Computed values

| formula | symmetry | system | method | remark | computed band-gap energy [eV] | experimental value |
|---|---|---|---|---|---|---|
| anatase HfO2 | I41/amd | - | GW (G₀W₀@PBEsol) | - | 6.45 | HfO2 (phase not stated): band gap 6.0 eV |
| orthorhombic ordered GeS<sub>0.5</sub>Se<sub>0.5</sub> | Pmn2<sub>1</sub> | external pressure of 4.5 GPa | WC | - | 0.55 | GeS0.5Se0.5 (alloy, Pnma) at ambient pressure: band gap 1.28 eV (optical absorption) |
| WMoN2Cl2 | P-6m2 | - | r2SCAN+rVV10 | - | 0.00 | - |
| cubic perovskite caesium lead triiodide | - | - | HSE06@PBE | - | 1.88 | - |
| ZrNCl | - | sheet, -1.2% biaxial strain in its plane | revPBE | - | 1.98 | - |
| ilmenite-type zinc tin trioxide | R-3 | - | HSE06@PBE | - | 3.26 | optical gap 3.7 eV (at an unstated temperature, by optical absorption) |
| HfSSe | - | 2D slab | DFT (PBE) | - | 0.67 | - |
| ScYAl2N4 | P2/m | on the lattice of ScInAl2N4 | DFT (PBEsol) | - | 0.41 | - |
| orthorhombic Ti<sub>2</sub>Ta<sub>2</sub>NbVC<sub>6</sub> | Amm2 | uniaxially strained by -1.5% along [001] | DFT (PBEsol) | - | 0.00 | - |
| trigonal IrRh<sub>2</sub> | P-3m1 | -1.6% (0001) biaxial strain | PW91 | - | 0.00 | - |
| trigonal HfSnS<sub>3</sub>Se | P3m1 | at the lattice parameters of TiSnS<sub>3</sub>Se | r2SCAN+D3(BJ) | - | 0.69 | - |
| tetragonal ordered Hf<sub>0.75</sub>Ti<sub>0.25</sub>O<sub>2</sub> | P-4m2 | external pressure of 16 GPa | PBE0 | - | 4.58 | - |
| orthorhombic lithium manganese dioxide | Fddd | -2.25% (001) biaxial strain | DFT (PBEsol) | doubtful | 0.94 | - |
| hexagonal ordered Mg<sub>0.5</sub>Zn<sub>0.5</sub>O | P-6m2 | -0.5% (10-10) biaxial strain | HSE06@PBE | - | 3.00 | Mg0.5Zn0.5O (alloy): band gap 4.5 eV (film, metastable solid solution) |
| monoclinic ordered Ga<sub>1.5</sub>Al<sub>0.5</sub>O<sub>3</sub> | Cm | - | PBE0@PBE | - | 4.93 | Ga1.5Al0.5O3 (alloy, monoclinic beta, C2/m): band gap 5.15 eV (film, XPS energy loss onset) |
| monoclinic ordered GaP<sub>0.5</sub>As<sub>0.5</sub> | Pm | Pm atomic arrangement with 44% mixed pairs | DFT (PBE) | - | 0.69 | GaP0.5As0.5 (alloy, F-43m): band gap 2.0 eV (300 K) |